DFT results

compound  symmetry  case  observed  method  theoretical band gap [eV]
Zn₂Ti  No. 189  -  -  HSE  0.0
Mg₂GeSi  No. 38  -  -  HISS  0.0
SnPdS₄  No. 12  -  -  r²SCAN+rVV10  0.7
In3GaP3As  Cm  on the lattice of In3GaP3Sb  -  HSE  0.8
Pb₄CdTe₅  No. 139  -  -  HSEsol  0.6
beta-Cu2HgI4  I-42m  -  Cu2HgI4 (I-42m): band gap = 1.96 eV (film, optical measurement)  rMS-RPBEl  0.8
InCuSiS₄  No. 82  ε_biax = -1% in the (001) plane  -  HSE  2.8
AgY₄La  No. 123  -  -  HSEsol+SOC  0.0
rhombohedral indium monoselenide  -  ε_[11-20] = -2.4%, uniaxial  unstrained InSe (γ, R3m): band gap = 1.26 eV (single crystal, 300 K, direct)  HSE06+D3(BJ)  1.3
PbAgCsF₆  No. 149  at the lattice parameters of CsNaPbF₆  -  GGA-PBEsol  1.0
ZnMgTi₂Sc₄N₂  No. 139  -  -  HSE  0.0
Al₃Pt₂  No. 139  -  -  rMGGAC  0.0
AgInSe₂ (silver indium selenide)  No. 166  +1.5% biaxial strain parallel to (11-20), zero out-of-plane strain  unstrained AgInSe2 (I-42d): band gap = 1.19 eV (optical transmission edge)  GGA-PBEsol  0.0
TeO₂ (tellurium dioxide)  No. 5  ε_biax = -3% in the (100) plane  unstrained TeO2 (α, P41212): optical gap = 3.75 eV  LDA  3.1
ScKTeSe  No. 1  -  -  r²SCAN+D3(BJ)-ATM  1.4
TiPd2In  Fm-3m  -  -  r²SCAN-L  0.0
ScSnO2  R-3m  -  -  SOGGA  0.0
CrInO₂  No. 166  -  -  vdW-DF-cx+U  0.0
InAlO₃  No. 194  -  -  HSE  2.9
Al₃YSc₄N₈  No. 160  -  -  DD-r²SCANH  1.4
SrSi2-type barium disilicide  -  -  BaSi2 (phase not stated): band gap = 1.3 eV (indirect, approximate)  vdW-DF-C09  0.0
Ga₂Se₂Te  No. 109  +1% strain along [001], no Poisson relaxation  -  HSE  2.6
Al₃Ga₄NP₆  No. 160  -  -  HSE  1.2
wurtzite cadmium oxide  -  wurtzite input cell  CdO (rock-salt, Fm-3m): band gap = 0.8 eV (298 K, indirect)  r²SCAN  0.2